{"compound": "Ba2Ge", "space_group": "Pnma", "method": "PBE", "formation energy from the elements [eV/atom]": -0.49}
{"compound": "TiW", "space_group": "P21/m", "system": "+1.5% biaxial strain in the (001) plane, other dimensions held", "method": "r2SCAN", "near-Fermi-level density of states (DOS, window half-width ≈ 0.2 eV) [states/eV per atom]": 1.104, "average Fermi velocity [10⁵ m/s]": 3.401, "energy relative to the unstrained structure [meV per atom]": 9.661, "mean in-plane normal stress in the tension-positive convention [GPa]": 6.258}
{"compound": "NbTi₃Si₂Ge₂", "space_group": "Pmm2, orthorhombic", "system": "+1.6% biaxial strain in the (001) plane, other dimensions held", "method": "PET-MAD-S 1.6 (machine-learned potential)", "energy relative to the unstrained structure [meV per atom]": 7.947, "mean in-plane normal stress in the tension-positive convention [GPa]": 4.934}
{"compound": "FeNiB", "space_group": "Fmmm, orthorhombic", "system": "-1.5% uniaxial strain along [001]", "method": "LDA (VWN)", "net magnetization [μB per atom]": 0.42}
{"compound": "Pd2Co3", "space_group": "R-3m", "system": "+1.6% biaxial strain in the (001) plane, other dimensions held", "method": "LDA", "net magnetization [μB per atom]": 1.18}
{"compound": "MgEuPdIn₃", "space_group": "P2₁/m, monoclinic", "method": "PBE+U", "a-axis lattice constant [Å]": 4.612, "unit cell dimension b [Å]": 7.437, "c lattice constant [Å]": 8.956, "interaxial angle β in the conventional cell [deg]": 104.7}
{"compound": "TiW₂", "space_group": "Cmmm, orthorhombic", "system": "+1.5% biaxial strain in the (001) plane", "method": "EAM (force field)", "mean atomic volume [Å3/atom]": 16.8}
{"compound": "GaRu2Al", "space_group": "Fm-3m", "system": "on the lattice of GaNi2Al", "method": "PET-OMat-S (machine-learned potential)", "longitudinal wave velocity of the polycrystalline aggregate [km/s]": 7.276, "speed of sound (shear waves, polycrystal) [km/s]": 3.774, "θD from elastic constants [K]": 547.1}
{"compound": "TiGeO4", "space_group": "Cmmm", "system": "on the lattice of ZrGeO4", "method": "PBEsol", "lowest q = 0 optical phonon frequency ν_opt (minus sign if imaginary) [cm^-1]": -169.3}
{"compound": "LaLuAl₂O₆", "space_group": "I-42m, tetragonal", "system": "+1.5% biaxial strain in the (001) plane", "method": "PBE", "remark": "doubtful", "hole effective mass mh* harmonically averaged over directions [m_0]": 1.157}
{"compound": "ScCo₄Al₈", "space_group": "I4/mmm, tetragonal", "system": "+1.6% biaxial strain in the (110) plane", "method": "PBEsol", "a-axis lattice constant [Å]": 8.396, "c lattice constant [Å]": 5.109, "density ρ [g/cm3]": 4.581, "avg. NN distance rNN [Å]": 2.511, "shortest Sc–X distance (X in the first shell) [Å]": 2.799, "largest Sc–ligand distance in the first coordination shell [Å]": 3.266}
{"compound": "VRh₂Sn", "space_group": "I4/mmm, tetragonal", "system": "+1% biaxial strain in the (001) plane", "method": "r2SCAN", "a-axis lattice constant [Å]": 4.152, "c lattice constant [Å]": 7.138, "density ρ [g/cm3]": 10.13, "avg. NN distance rNN [Å]": 2.737, "shortest Sn–X distance (X in the first shell) [Å]": 2.737, "largest Sn–ligand distance in the first coordination shell [Å]": 2.936, "measured": "unstrained VRh2Sn (I4/mmm): a = 4.062, c = 7.291 Å (diffraction)"}